| crystal | space group | case | method | remark | E_vac − E_CBM [eV] | expt. |
|---|---|---|---|---|---|---|
| chalcopyrite CuInS2 | I-42d | (110) surface, 3.9 Å film | LDA | - | 4.21 | CuInS2 (chalcopyrite, I-42d): electron affinity = 4.04 eV |
| zinc-blende CdTe | F-43m | (110) surface, 7.0 Å film | revPBE | - | 3.48 | CdTe (zinc blende, F-43m): electron affinity = 4.3 eV |
| ordered WSe1.5Te0.5 | Pmn21 | two-dimensional (2D) nanosheet, number of layers: 1 | LDA | doubtful | 3.59 | - |
| (11-20) GeSi5 surface | P3m1 | 7.8 Å slab, dangling bonds saturated with H | optB88-vdW | - | 3.65 | - |
| (110) B3 AlSb surface | - | 6.6 Å thick layer | SCAN | - | 4.91 | electron affinity = 3.6 eV ((110) face, photoelectric threshold minus the band gap) |
| (11-20) ordered Ga0.25Al0.75P0.25As0.75 surface | R3m | 4.0 Å thick layer | PBE | - | 3.69 | - |
| Sn3HfSe8 | - | two-dimensional (2D) nanosheet | PBEsol | - | 5.73 | - |
| (100) SnCdO3 surface | C2/m | 17.4 Å thick layer | PBE | - | 6.08 | - |
| ordered In0.5Ga0.5Se | - | two-dimensional (2D) nanosheet | PBEsol | doubtful | 4.21 | - |
| (010) ordered In0.5Ga0.5N surface | Pmc21 | 11.7 Å thick layer | PBEsol | - | 4.63 | - |
| Pb5SSe2Te2 | R3m | (11-20) surface, 6.6 Å film | vdW-DF-C09 | - | 4.04 | - |
| (11-20) AlGaNAs surface | R3m | 3.6 Å thick layer | PBE+D3 | - | 3.42 | - |